DFT results

Within DFT (LDA), moschelite (HgI) (space group I4/mmm) is found to have a calculated electronic band gap of 0.8 eV. Experimentally, it has a band gap of 2.37 eV (at 300 K, by optical absorption, on a single crystal). Within PET-MAD-S 1.6 (machine-learned potential), ScPb2BiS6 (space group Fm-3m) (remark: without LO-TO splitting) is found to have an ω_max(Γ) of 358 cm⁻¹. Within MACE-MPA-0 (machine-learned potential), ZrSiO4 (space group Cmmm) (at 12 GPa) is found to have a lowest zone-center optical phonon frequency (negative if imaginary) of 95.12 cm⁻¹. Within DFT-PBEsol, rock-salt HfN (space group Fm-3m) (at 2 GPa) is found to have a density of states within about 0.2 eV of the Fermi energy of 0.297 states/eV per atom and an average vF of 11.08 10⁵ m/s.